Simulation summary

When a (10-11)-oriented Ag5Al2 surface (R-3m, no. 166) (5.0 Å film) is calculated with DFT (PBEsol), the calculated band gap is 0.0 eV. When Hf3Mg8Pb4Zr (I4/mmm, no. 139) is calculated with r2SCAN meta-GGA, the calculated band gap is 0.0 eV. We ran DFT (PBEsol) on AlGeO3 (P-31m) and found that its calculated band gap is 3.3 eV. When CaSn2O3 (Pnma) is calculated with r2SCAN+D3(BJ), the calculated band gap is 1.7 eV. In the lab, bulk BiCsS2 (β, CsSbS2 type, P21/c) shows a band gap of 1.43 eV. We ran HSE06 hybrid DFT on a (001)-oriented β-BiCsS2 surface (10.8 Å film) and found that its calculated band gap is 2.6 eV. When NbV4W5 (P4/mmm, no. 123) is calculated with HSE06 hybrid DFT, the calculated band gap is 0.0 eV. In the lab, GeSe (Pnma) shows a band gap of 1.26 eV (nanostructure, 4 layers, diffuse reflectance). When a sheet of GeSe (R-3m, no. 166) (3 layers) is calculated with HSE06 hybrid DFT, the calculated band gap is 0.7 eV. When MoN4WZn2 (P-6m2, no. 187) is calculated with HISS, the calculated band gap is 1.2 eV.